Computed values

When intermetallic LiMgLaPd$_{2}$ (I-4m2, tetragonal) is calculated with PBEsol, the average volume per atom is 20 Å3/atom.

We ran PBEsol on BaGeF (R-3m, rhombohedral) and found that its average volume per atom is 23 Å3/atom.

We ran r2SCAN+rVV10 on La$_{2}$CoNiSe$_{6}$ (lanthanum cobalt nickel selenide) (R-3, rhombohedral) and found that its average volume per atom is 21 Å3/atom.

When ordered In$_{0.25}$Al$_{0.75}$As (P-43m, cubic) is calculated with PBEsol, the average volume per atom is 24 Å3/atom.

We ran rSCAN on wurtzite AlSb (biaxial ε$_{∥}$ = -0.75%, (0001) plane) and found that its average volume per atom is 29 Å3/atom. Experiment gives unstrained AlSb (F-43m) a volume of 28.86 Å³/atom (diffraction).

When Mo$_{2}$ZrN (molybdenum zirconium nitride) (Cmmm, orthorhombic) is calculated with MACE-MPA-0 (machine-learned potential), the average volume per atom is 15 Å3/atom.

We ran MS-PBEl on cubic perovskite SrFeO3 (Pm-3m) and found that its average volume per atom is 11 Å3/atom.

When SbSO (I4/mmm, tetragonal) (ε_[110] = +2%, uniaxial) is calculated with HISS, the average volume per atom is 17 Å3/atom.

When Cd$_{3}$Sc$_{3}$Sb$_{3}$SeS$_{2}$ (Cm, monoclinic) is calculated with BEEF-vdW, the average volume per atom is 32 Å3/atom.

When Ti$_{2}$C (titanium carbide) (Pbcn, orthorhombic) is calculated with PET-OMAD-S (machine-learned potential), the average volume per atom is 13 Å3/atom.

When Cs$_{2}$KRbTe$_{2}$ (cesium potassium rubidium telluride) (P-4m2, tetragonal) is calculated with MACE-MPA-0 (machine-learned potential), the average volume per atom is 54 Å3/atom.

We ran PBEsol on intermetallic RuRh$_{2}$In$_{3}$ (P4/mmm, tetragonal) and found that its average volume per atom is 16 Å3/atom.